Formula & Symmetry & System & Theory & Volume [Å³ per atom] & experiment \\
\hline
CaMn2Si2O8 & P1, triclinic & - & PBE+U & 13.0 & - \\
cubic GeTe & Fm-3m & - & rev-vdW-DF2 & 27.0 & volume = 27.16 Å³/atom (diffraction) \\
YAgSTe & Pmm2, orthorhombic & (001) biaxial strain, ε = +2% & DFT-r2SCAN & 26.5 & - \\
AlB2-type CrB2 & P6/mmm, hexagonal & 16 GPa & DFT-PBE & 7.2 & CrB2 (P6/mmm) at ambient pressure: volume = 7.82 Å³/atom (diffraction) \\